First-principles data

Formula & Symmetry & Method & Remark & Result & measured \\
\hline
orthorhombic silicon(IV) sulfide & - & r2SCAN+D3(BJ) & without LO-TO splitting & highest zone-center phonon frequency 626 cm-1 & highest zone-centre phonon = 630 cm⁻¹ (bulk chain structure of edge-sharing tetrahedra, Raman) \\
TeCrO6 & Pm & LDA+U & - & hole mass (harmonic mean over directions) 5.165 m_e & - \\
Sn$_{2}$SiC & P$\bar{6}$m2, no. 187 & LDA & doubtful: it relaxed to a cell whose proportions differ from the given one's by over 8% & formation energy 1.5 eV/atom & - \\
ZrVN$_{2}$ & P$\bar{6}$m2, no. 187 & PBE & - & density of states within about 0.2 eV of the Fermi level 0.652 states/eV per atom; mean Fermi velocity 3.522 10⁵ m/s; Drude plasma energy (mean over directions) 4.524 eV; Drude plasma energy (in the basal plane) 3.677 eV; Drude plasma energy (along c) 5.861 eV; resistivity times mean free path, ρλ (mean over directions) 9.453 10⁻¹⁶ Ω m² & - \\